According to DFT-PBEsol, InN (+1.5% uniaxial strain along [1-100]) has a min. optical phonon freq. at Γ (imag. as negative) of 83.80 cm⁻¹.

According to DFT-PBE, orthorhombic ZrMoSi₂ in No. 47 has a V/N of 16.1 Å^3/atom.

According to HSEsol, rhombohedral La₂GaInO₆ in No. 148 has a theoretical energy band gap of 4.61 eV.

At the DFT-PBE level, Sr2RuNbO6 in I4/m (-0.5% biaxial strain in the (001) plane) shows a density of states N(E) averaged over approximately EF ± 0.2 eV of 0.334 states/eV per atom, a spin polarization near EF of -86.03 %, a maximum spin magnetic moment on a single atom of 0.768 Bohr magnetons, a strain energy of 0.733 meV/atom and a mean in-plane stress σ∥ (positive = tensile) of -1.555 GPa.

Experimentally, CdP2 (P43212) has a band gap of 2.02 eV (single crystal, 293 K). At the hybrid DFT (HSE06) level, monoclinic CdP₂ in No. 14 shows a theoretical energy band gap of 1.24 eV.

At the DFT-PBEsol level, Cd6S5Se in Cm (+1% biaxial strain in the (001) plane) shows a V/N of 25.5 Å^3/atom.

According to DFT (r2SCAN), Al3PAs2 in P3m1 has an elastic tensor component C13 of 39.74 GPa, an elastic tensor component C33 of 162.1 GPa, an elastic tensor component C44 of 41.55 GPa, a Poisson's ratio (Voigt–Reuss–Hill average) of 0.255, an estimated Vickers hardness (empirical correlation) of 7.114 GPa and a longitudinal sound velocity vl (polycrystalline) of 6.609 km s⁻¹.

According to DFT-PBEsol, NaAgLi2H8N4 in C2 (+3.6% uniaxial strain along [001], other dimensions held) has a theoretical energy band gap of 2.23 eV.